PBE gives monoclinic Ni2 Pd1 Sb4 Zn1 (P2/m) an atomic volume of 19.8 Å3/atom.
MACE-MPA-0 (machine-learned potential) predicts that WFe2Al (Fm-3m) (remark: not the ground state) has an atomic volume of 12.4 Å3/atom.
r²SCAN predicts that RuCoAl2 (Fm-3m) has an atomic volume of 12.4 Å3/atom.
PET-OMat-S+D3(BJ) (machine-learned potential) gives rhombohedral Al2 N1 P1 (R3m) (biaxial ε<sub>∥</sub> = +2.4%, (0001) plane) an atomic volume of 15.3 Å3/atom.
PBE gives Pt2Si (I4/mmm) (+0.5% biaxial strain in the (001) plane) an atomic volume of 15.9 Å3/atom. Experiment gives unstrained Pt2Si (I4/mmm) a volume of 15.49 Å³/atom (diffraction).
PBE gives NaLaVO4 (I4mm) (spins alternating (001) planes) an atomic volume of 12.6 Å3/atom.
SevenNet-l3i5 (machine-learned potential) gives trigonal Cd2 Sb2 Sr1 (P-3m1) an atomic volume of 31.6 Å3/atom. As measured, it has a volume of 30.04 Å³/atom (diffraction).
WC predicts that trigonal Hf2 N3 Ti1 (P-3m1) has an atomic volume of 10.8 Å3/atom.
PBE predicts that orthorhombic perovskite barium titanate (biaxial ε<sub>∥</sub> = -2.4%, (001) plane) has an atomic volume of 13.0 Å3/atom. As measured, unstrained BaTiO3 (Amm2) has a volume of 12.87 Å³/atom (diffraction).
PET-OMat-S (machine-learned potential) predicts that monoclinic ordered Hf<sub>0.5</sub>Ti<sub>0.5</sub>O<sub>2</sub> (Pc) (biaxial ε<sub>∥</sub> = -1.5%, (010) plane) has an atomic volume of 10.8 Å3/atom.
MACE-MPA-0+D3(BJ) (machine-learned potential) predicts that trigonal Ca1 P2 Zn2 (P-3m1) (biaxial ε<sub>∥</sub> = -1.5%, (10-10) plane) has an atomic volume of 18.2 Å3/atom. When unstrained Ca1 P2 Zn2 (P-3m1) is measured, the volume is 19.31 Å³/atom (diffraction).
PBE+U gives monoclinic Fe3 Ni1 O6 (Pc) an atomic volume of 10.3 Å3/atom.